Simulation summary

compound, space group, system, experiment, functional, remark, mean atomic volume [Å³ per atom]
MgCaPN3, "Cm, #8", periodic 2/2 multilayer, -, r²SCAN, -, 12.3
GaAlCuAgSe2Te2, "P2, #3", periodic 2/2 multilayer, -, PET-OMat-S+D3(BJ) (machine-learned potential), -, 25.6
PrNi2In, Pmma, -, -, SevenNet-l3i5 (machine-learned potential), -, 19.2
RbKNb2O6, Amm2, 2 + 2 superlattice, -, HSE, -, 13.3
BaSrO2, P-6m2, 1 + 1 superlattice, -, LDA, -, 17.6
CdMg3Ca2Ba2, "Fmmm, #69", periodic 1/1 multilayer, -, GGA-PBEsol, -, 33.5
CdAg2AuSc4, "R-3m, #166", -, -, HSE12s, -, 20.6
Ca2La2Zn2Al, R3m, 4 + 4 superlattice, -, GGA-PBEsol, -, 27.3
NiLaSiN, "P4/nmm, #129", -, -, GGA-PBEsol, -, 14.9
ordered Pd2Te0.5S0.5, "P-3m1, #164", periodic 2/2 multilayer, -, r²SCAN, -, 17.8
Al3CuCo2, "Cmmm, #65", -, -, SevenNet-0 (machine-learned potential), -, 12.2
D022 NbAl3, I4/mmm, -, -, HSE, -, 15.7
Mo2RhCo, Pmmn, -, -, r²SCAN, -, 13.6
Ag2BaSbAs, "I4mm, #107", periodic 3/3 multilayer, -, MACE-MPA-0 (machine-learned potential), -, 26.0
PtCoFe2, "I4/mmm, #139", -, -, GGA-PBEsol, -, 12.1
AlLaSe2, "Pm, #6", -, -, PET-OMAD-S (machine-learned potential), -, 24.1
ZrVTe4, P-3m1, 1 + 1 superlattice, -, r²SCAN+D3(BJ), -, 27.9
sodium titanium disulfide, "P-3m1, #164", -, NaTiS2 (R-3m): volume 17.87 Å³/atom (diffraction), HSE, -, 17.9
GaAuS2, "I-42d, #122", -, -, GGA-PBEsol, -, 21.1
cubic perovskite yttrium orthoaluminate, -, -, YAlO3 (P63/mmc): volume 12.34 Å³/atom (diffraction), r²SCAN, -, 10.0
PbAgLa2, "Fm-3m, #225", -, -, PET-MAD-S 1.6 (machine-learned potential), -, 30.4
MnFeCo, Cmmm, 1 + 1 superlattice, -, MEAM (force field), -, 11.6
MgSrPH, "P-6m2, #187", -, -, HSE, doubtful: the cell's symmetry or starting geometry may have kept it from a lower structure, 18.4
GaAlAu2Ba, "Pmm2, #25", periodic 1/1 multilayer, -, MACE-MPA-0 (machine-learned potential), -, 23.5